TiSnSe$_4$ (titanium tin selenide), substitutional bismuth on the selenium site (next to 1 Sn and 2 Ti) in a sheet, 12.5% Bi doping
functional: DFT (PBEsol)
density of states within about 0.4 eV of the Fermi energy: 0.288 states/eV per atom

anatase IrO$_2$, neutral hydrogen at an interstitial site, 30-atom supercell, O-rich conditions
functional: MACE-MPA-0 (machine-learned potential)
ΔE$_f$: -0.22 eV

HgZn2S2Se (P3m1), Au substituting for Hg (next to 1 S and 3 Se), 1 in 6
functional: DFT (PBE)
remark: doubtful: the moment doesn't fit the electron count, so bands are partly filled on this k-mesh
total spin moment m$_s$ of the cell: 0.556 μB
highest spin moment of any atom: 0.070 μB

ZnHfO$_3$ (zinc hafnium oxide) (R3c), (11-20) face, 7.9 Å slab
functional: DFT (PBE)
theoretical band gap: 3.07 eV

Sn$_2$S$_3$Te (Ima2)
functional: DFT (PBE)
E$_{form}$: -0.26 eV/atom

Ga5P2As3 (Cm)
functional: HSE06@PBE
theoretical maximum gap around the Fermi energy: 1.748 eV
theoretical HOMO-LUMO gap: 1.748 eV
measured: GaAs0.6P0.4 (alloy, F-43m): band gap 1.91 eV (300 K)

GeSiO$_4$(110) surface (I4$_1$md), 6.5 Å slab
functional: HSE06@PBE
theoretical band gap: 4.73 eV

Cd4SSeTe2 (R3m, No. 160), neutral Se vacancy, 32-atom cell
functional: r2SCAN0
theoretical maximum gap around the Fermi energy: 1.900 eV
theoretical HOMO-LUMO gap: 1.900 eV

ZnO (zinc oxide), (10-10) film, roughly 8 Å in thickness, outermost O sites occupied by Te
functional: DFT (PBEsol)
remark: doubtful
density of states within about 0.2 eV of the Fermi energy: 0.166 states/eV per atom

Ni-Au-Sn compound Ni$_2$AuSn (Cmcm)
functional: DFT (PBEsol)
density of states within about 0.2 eV of the Fermi energy: 0.531 states/eV per atom

Rh$_3$Te$_4$ (rhodium telluride) (C2/m), (001) face, 11.8 Å slab
functional: DFT (PBEsol)
mean nearest-neighbour distance: 2.580 Å
separation of the film's two opposite outermost atomic planes: 10.94 Å
shortest nearest-neighbor distance: 2.550 Å

2H-GaAs
functional: r2SCAN meta-GGA
cell length a: 3.994 Å
c lattice constant: 6.587 Å
density: 5.280 g cm⁻³
mean nearest-neighbour distance: 2.451 Å
mean interatomic distance between arsenic and its 4 nearest neighbouring atoms: 2.454 Å
measured: a = 3.989, c = 6.564 Å (powder); GaAs (cubic, F-43m): density 5.32 g/cm³ (298 K)

Al$_3$BN$_4$ (Cmc2$_1$), substitutional germanium on the boron site, 1 in every 8 substituted
functional: DFT (PBE)
substitution energy E$_{sub}$: 3.16 eV

ZrTiO$_4$ (zirconium titanium oxide) (I-4m2)
functional: GLLB-SC
theoretical band gap: 4.32 eV
measured: ZrTiO4 (alloy, Pbcn): band gap 3.65 eV (diffuse reflectance at room temperature)

ZrO$_2$ (zirconium oxide) (P4$_2$/nmc), substitutional phosphorus on the oxygen site, 1 in every 16 substituted
functional: MACE-MPA-0 (machine-learned potential)
substitution energy E$_{sub}$: 7.59 eV

Sr2HfSnO6 (I4/m), Ga substituting for Sn, 1 in 4
functional: SevenNet-l3i5+D3(BJ) (machine-learned potential)
substitution energy E$_{sub}$: 1.13 eV

Ta$_2$Mo$_2$S$_5$Te$_3$ (Cm), substitutional bromine on the sulfur site (site 3 of 5), 1 in every 10 substituted
functional: PBE+D3(BJ)
cell length a: 26.52 Å
cell parameter along the b axis: 3.271 Å
c lattice constant: 5.814 Å
average bond length at the dopant site (3 nearest neighbors): 2.644 Å
relative variation of the volume per atom: 1.570 %

GaAlNP (R3m), (11-20) surface, 5.3 Å film
functional: WC
electron affinity χ: 4.68 eV

HfTiO$_4$ (hafnium titanium oxide) (C2/m), (001) face, 14.4 Å slab
functional: r2SCAN meta-GGA
electron affinity χ: 3.41 eV

beta-Si3N4 (P63/m), (0001) surface, 7.3 Å film
functional: HSE06@PBE
theoretical minimum vertical band gap: 3.342 eV
measured: bulk Si3N4 (Fd-3m): band gap 5.05 eV

Pt-Cu-Al compound Pt$_3$CuAl$_4$ (R3), substitutional germanium on the aluminum site (next to 1 Cu and 6 Pt), 1 in every 16 substituted
functional: DFT (PBEsol)
density of states within about 0.4 eV of the Fermi energy: 0.244 states/eV per atom

Ni-Cu-Ag-In compound Ni$_6$Cu$_2$AgIn$_3$ (P-6m2)
functional: DFT-LDA
remark: doubtful: it includes the strain energy of another functional's geometry
Ni$_2$AgIn–Ni$_2$CuIn mixing energy (P-6m2 endmembers as reference): 12.82 meV per atom

NiAs-type ZrTe
functional: SevenNet-l3i5 (machine-learned potential)
volume per atom: 24.2 Å^3/atom
measured: volume 22.49 Å³/atom (diffraction)

RhCo (P-6m2), (11-20) surface, 8.0 Å film
functional: DFT (PBE)
surface energy σ: 2.30 J m-2